Simulation summary

Q: What does DFT (PBEsol) give for HfNiBi in F-43m (+3% biaxial strain in the (110) plane, other dimensions held)?
A: The lowest ω_opt(Γ) (< 0 if imaginary) is 115.6 cm-1.

Q: What does DFT (PBEsol) give for orthorhombic Cd5S3SeTe in Imm2?
A: The lowest ω_opt(Γ) (< 0 if imaginary) is 29.33 cm-1, the lattice thermal conductivity at room temperature, averaged over x, y and z is 4.264 W/(m·K) and the mean κ_lat of the monoisotopic crystal at room temperature is 4.335 W/(m·K).

Task: estimate the MACE-MPA-0+D3(BJ) (machine-learned potential) result for rhombohedral ZnSnS3 in R-3.
Answer: lowest ω_opt(Γ) (< 0 if imaginary) 58.68 cm-1

Q: What does PET-OMAD-S (machine-learned potential) give for In5Ga2AsSb6 in R3m?
A: The lowest ω_opt(Γ) (< 0 if imaginary) is 21.78 cm-1.

Q: What does r2SCAN+D3(BJ) give for trigonal RbLiSnCl6 in P312 (at 3 GPa)?
A: The lowest ω_opt(Γ) (< 0 if imaginary) is 23.42 cm-1, the average electronic part of the relative permittivity is 2.853, the direction-averaged n(0) is 1.689 and the Δn (ne − no) is -0.052.

Q: What does rVV10 give for h-BN in P63/mmc (+0.75% uniaxial strain along [1-100])?
A: The lowest ω_opt(Γ) (< 0 if imaginary) is 46.48 cm-1, the lattice thermal conductivity at room temperature, averaged over x, y and z is 260.9 W/(m·K), the κ_lat ⊥ c at room temperature is 387.7 W/(m·K), the κL along the c axis at room temperature is 7.163 W/(m·K) and the mean κ_lat of the monoisotopic crystal at room temperature is 311.2 W/(m·K).
Experimentally, unstrained BN (P63/mmc) has a thermal conductivity of 4.8 W/(m K) (along c, 295 K, time-domain thermoreflectance). Experimentally, unstrained BN (h-BN, P63/mmc) has a thermal conductivity of 602 W/(m K) (in the basal plane, 298 K, trilayer, uncertainty 247). Experimentally, unstrained BN (hexagonal, P63/mmc) has a thermal conductivity of 57 W/(m K) (ceramic, 298 K).

Q: What does r2SCAN meta-GGA give for cubic ScPtCuIn in F-43m?
A: The lowest ω_opt(Γ) (< 0 if imaginary) is 79.37 cm-1.

Task: estimate the HSE06+D3 result for hcp Ar in P63/mmc (at 8 GPa).
Answer: lowest ω_opt(Γ) (< 0 if imaginary) 83.35 cm-1